First-principles data

Q: What does SCAN0 give for Ag2CuPSe4 [No. 82]?
A: The calculated E_gap is 2.37 eV.

Q: What does HSE06 give for K2ThCu2S4 [No. 12] (under 6 GPa)?
A: The calculated E_gap is 1.82 eV.
Experiment gives K2ThCu2S4 (C2/m) at ambient pressure a band gap of 2.17 eV (optical measurement).

Q: What does PBE0 give for Au3PSe4 [No. 121]?
A: The calculated E_gap is 0.45 eV.

Task: estimate the MN15 result for ordered Ge0.25Si0.75 [No. 115] (shear strain of +3% between the [100] and [001] directions).
Answer: calculated E_gap 1.89 eV

Q: What does LDA give for ordered GaP0.6Sb0.4 [No. 160] (uniaxial strain ∥ [11-20]: +0.8%)?
A: The calculated E_gap is 0.00 eV.

Task: estimate the HSE06 result for Cu2ZnSiS2Te2 [C2].
Answer: calculated E_gap 1.80 eV

Task: estimate the PBEsol result for ZnLa2N2 [No. 139].
Answer: calculated E_gap 0.00 eV

Task: estimate the WC result for HfZr2Ti3N6 [No. 12].
Answer: calculated E_gap 0.00 eV